Simulation summary

r2SCAN meta-GGA run on Co2Pt3Ga (space group Cmmm, #65) finished: average volume per atom = 13.8 Å3/atom
r2SCAN+rVV10 run on CaThTe2 (space group P4/mmm, #123) finished: average volume per atom = 31.3 Å3/atom
r2SCAN meta-GGA run on Re2Pd3 (space group R-3m, #166) finished: average volume per atom = 14.6 Å3/atom
r2SCAN meta-GGA run on Mn3Fe2GaGe2 (space group Cmcm) finished: average volume per atom = 13.7 Å3/atom
r2SCAN+U run on NiMoO(PO4)2 (space group Pnma, #62) finished: average volume per atom = 13.0 Å3/atom
GGA-PBEsol run on kieserite-type MgSeO4·H2O finished: average volume per atom = 10.8 Å3/atom
r2SCAN+D4 run on YCuI4 (space group C2/m, #12) finished: average volume per atom = 37.0 Å3/atom
r2SCAN+rVV10 run on La2SbN (space group C2/c, #15) finished: average volume per atom = 28.8 Å3/atom
r2SCAN+U run on Ba2YMoO6 (space group C2/m) finished: average volume per atom = 14.9 Å3/atom
vdW-DF-cx run on alpha-PbO (space group P4/nmm) finished: average volume per atom = 19.8 Å3/atom; vs measured: volume 19.83 Å³/atom (295 K, diffraction)
GGA-PBEsol run on KSr2LaGe2Se2S6 (space group P21/m, #11) finished: average volume per atom = 25.8 Å3/atom
HSEsol run on GdZr6WO16 (space group I422, #97) finished: average volume per atom = 11.0 Å3/atom
r2SCAN meta-GGA run on Ti7MoN8 (space group Amm2, #38) finished: average volume per atom = 9.6 Å3/atom
r2SCAN+rVV10 run on AuBO3 (space group P21/m) finished: average volume per atom = 11.8 Å3/atom
r2SCAN+U run on Li2MnSnO4 (space group P41, #76) finished: average volume per atom = 10.5 Å3/atom
r2SCAN meta-GGA run on bcc Na finished: average volume per atom = 37.7 Å3/atom; vs measured: volume 39.49 Å³/atom (293 K, diffraction)